Calculated properties

compound & symmetry & system & theory & remark & result & observed \\
\hline
Pb₃ZnS₂Te₂ & P3m1 & - & SevenNet-0 (machine-learned potential) & - & energy of formation -0.42 eV per atom & - \\
LaMnC₂ & P4₁ & - & optPBE-vdW & - & theoretical band gap 0.00 eV & - \\
In₂Al₄As₃P₃ & P3m1 & - & DFT (r2SCAN) & - & mean electron mass 0.35 electron masses & - \\
C₄H₄GaI₃N₂ & P-1 & -1.6% biaxial strain in the (001) plane & HSE12s+SOC & - & theoretical band gap 3.16 eV & - \\
B2Al3P5 & R3m & - & mBJ & - & theoretical smallest direct gap 2.054 eV & - \\
TiTa₃B₄ & Pmm2 & - & DFT-PBEsol & - & theoretical band gap 0.00 eV & - \\
zirconium(IV) sulfide (ZrS₂) & P6₃mc & +1% biaxial strain in the (0001) plane & SCAN+rVV10 & - & volume 23.5 Å³ per atom & - \\
BiGaO₂S & P4mm & - & DFT-PBEsol & - & bulk modulus 106 GPa & - \\
Be₂Si₂P₃Sb & C2 & - & DFT (r2SCAN) & - & energy of formation -0.27 eV per atom & - \\
La₃Cu & Pnma & - & DFT-PBEsol & - & density of states within about 0.4 eV of the Fermi level 1.285 states/eV per atom; energy relative to the Cmcm structure 25.58 meV/atom & - \\
moganite (silicon dioxide) & - & - & BKS (force field) & doubtful & volume 12.1 Å³ per atom & volume = 12.67 Å³/atom (298 K, diffraction) \\
LaNi & Cmcm & - & HISS & doubtful: it relaxed to a cell whose proportions differ from the given one's by over 8% & theoretical band gap 0.00 eV & band gap = 0 eV (a metal, no gap) \\